First-principles data

GFN1-xTB (tight binding) gives w-boron arsenide (-4.5% uniaxial strain along [0001], other dimensions held) a calculated E_g^dir of 2.356 eV. As measured, unstrained BAs (zinc blende, F-43m) has a smallest direct gap of 4.12 eV (300 K, spectroscopic ellipsometry).

GGA-PBEsol gives C1 N2 Ta2 Zr1 (Pm, no. 6) an average volume per atom of 12.1 Å3/atom.

r²SCAN gives YFeOSe2 (C2/m) (remark: doubtful) a highest Gamma-point phonon wavenumber of the calculated cell of 475.9 cm^-1.

r2SCAN+SOC gives Ba2 Ca7 Mg2 Sr1 (I4mm, no. 107) an average volume per atom of 43.8 Å3/atom.

LDA gives Al5 Nb1 Ni4 (P4/mmm, no. 123) an average volume per atom of 12.3 Å3/atom.

WC+SOC predicts that Zr2TiAu (P4/mmm) (on the lattice of Zr2TiCu) has a DOS near E_F (about ±0.2 eV) of 0.806 states/eV per atom.

r²SCAN predicts that 2H-YCuO2 (+0.5% biaxial strain in the (0001) plane) has a cell parameter a of 3.551 Å, a lattice constant c of 11.29 Å, a mass density of 4.968 g/cm3, a mean nearest-neighbor separation of 1.927 Å, a shortest O–X distance (X in the first shell) of 1.807 Å and a first-shell O bond distance (max.) of 1.807 Å. In the lab, unstrained YCuO2 (P63/mmc) shows a = 3.522, c = 11.42 Å (powder).

MACE-MPA-0+D3(BJ) (machine-learned potential) gives Cd3In2GaP3Se3 (Cm) (at 1 GPa) (remark: without LO-TO splitting) a highest Γ-point phonon frequency of 341 cm^-1.